Simulation summary

PBEsol run on hcp Mn (space group P63/mmc), (0001) surface, 16.1 Å film (remark: doubtful) finished: surface energy γ = 2.97 J/m²
PBE run on Mg3Zn4O7 (space group R3m), neutral Mg vacancy (site 2 of 3), 42-atom cell (remark: doubtful: the moment doesn't fit the electron count, so bands are partly filled on this k-mesh) finished: total spin moment m_s of the cell = 1.809 Bohr magnetons, maximum atom-resolved spin moment = 0.368 Bohr magnetons
PBE run on M'-yttrium orthotantalate(010) (space group P2/c, no. 13), 5.5 Å thin film finished: surface energy γ = 0.53 J/m²
PBEsol run on TiPt3Si3Ge (space group Pm, no. 6) finished: volume = 15.4 Å³/atom
PBEsol run on Si2CGe (space group P3m1) finished: N(E) within ~0.4 eV of E_F = 0.213 states/eV per atom
PBEsol run on Pd2Pt2Te3SeS4, atomically thin sheet (remark: doubtful) finished: CBM depth below vacuum = 3.89 eV
PBE run on CaZn2Sb2 (calcium zinc antimonide) (space group P-3m1, no. 164), (10-11) surface, 10.4 Å thin film finished: VBM depth below vacuum = 4.04 eV
LDA run on Al3GaO6 (aluminum gallium oxide) (space group R3, no. 146) finished: calculated largest eigenvalue gap in the neighborhood of the Fermi level = 4.767 eV, calculated gap between the highest occupied and lowest unoccupied levels = 4.767 eV; vs experiment: Al3GaO6 (alloy, R-3c): band gap 7.88 eV (film, XPS energy-loss onset)
HSE06 run on HfTiS4 (hafnium titanium sulfide) (space group P2/m, no. 10), atomically thin sheet, 2 layers thick finished: VBM depth below vacuum = 6.48 eV
r2SCAN run on ZrPtSi2 (zirconium platinum silicide) (space group Pmc21, no. 26), (010) surface, 20.8 Å thin film finished: N(E) within ~0.2 eV of E_F = 0.549 states/eV per atom
PBE run on TaNbN2 (space group P-6m2) (remark: without LO-TO splitting) finished: highest phonon wavenumber at q = 0 (without LO–TO splitting) = 602 cm⁻¹
PET-MAD-S 1.6 (machine-learned potential) run on Cd2Hg2S3Se (space group Pmm2, no. 25) finished: volume = 26.6 Å³/atom
r2SCAN run on GeSi2N4 (space group R3m, no. 160), carbon at the nitrogen position (C_N) (site 4 of 4), substituted fraction x = 1/16 (remark: doubtful: two programs disagree under PBEsol) finished: total spin moment m_s of the cell = 0.998 Bohr magnetons
LDA run on Ag2In3, (0001) film, about 12 Å thick (remark: doubtful) finished: N(E) within ~0.2 eV of E_F = 0.509 states/eV per atom
HSE06@PBE run on Ge3Si (space group P63mc), (10-10) surface, 13.9 Å film, hydrogen-capped finished: VBM depth below vacuum = 4.70 eV
PBE run on rock-salt ZnO (space group Fm-3m), (001) surface, 10.7 Å film finished: CBM depth below vacuum = 4.25 eV; vs experiment: ZnO (P63mc): electron affinity 4.3 eV (quoted as conduction band energy)